Computed values

formula	symmetry	system	expt.	functional	remark	calculated smallest direct gap [eV]
tetragonal KLaTi2O6	I-42m, tetragonal	-1% uniaxial strain along [001]	-	DFT (PBEsol)	-	1.923
TiO2	P42/nmc	-	TiO2 (anatase, I41/amd): smallest direct gap = 3.5 eV	GLLB-SC	-	4.603
MgZn3S4	Pm	-	Zn0.75Mg0.25S (alloy, P63mc): band gap = 3.95 eV (film, 300 K, optical transmission)	DFT (PBEsol)	-	2.299
moissanite-6H (SiC)	-	started as P63mc (form 2)	SiC (3C, F-43m): smallest direct gap = 6.0 eV (298 K)	DFT (PBEsol)	-	3.025
CaCdF4	P4/mmm	+1.6% biaxial strain in the (100) plane, other dimensions held	-	GW (G0W0 from PBEsol)	-	6.997
monoclinic Ge4STeSe2	Pm, monoclinic	-1% biaxial strain in the (001) plane	-	PBE0@PBE	-	1.796
trigonal MgCd4ZnS6	P3m1, trigonal	-1.2% biaxial strain in the (10-10) plane	-	HSE06@PBE	-	2.332
ScInO3	R32	-	-	PBEsol0	-	5.209
wurtzite AlP	P63mc, hexagonal	at 3 GPa	AlP (zincblende, F-43m) at ambient pressure: smallest direct gap = 3.62 eV (300 K, excitonic gap, photoluminescence)	GW (G0W0 from PBE)	-	3.426
Li4MgCdO4	C2/m	-	-	DFT (PBEsol)	-	1.719
CdHgPBr	Pmm2	at 4 GPa	-	PBE+SOC	-	1.276
rhombohedral Al4C3	-	-	-	r2SCANh	-	2.978
tetragonal Zn5Se2Te3	I-4m2, tetragonal	+3% uniaxial strain along [001]	-	HSE06 hybrid DFT	-	1.750
hexagonal In2GaAlS6	P-6m2, hexagonal	-	-	PW91	doubtful: the gap is so narrow that the bands may be crossed or inverted	0.159
HfZrS4	-	two-dimensional structure, +6% biaxial strain in its plane	-	PBE0@PBE	-	3.546
orthorhombic BaPbSn2O6	Amm2, orthorhombic	-4.5% biaxial strain in the (100) plane	-	r2SCAN meta-GGA	-	3.194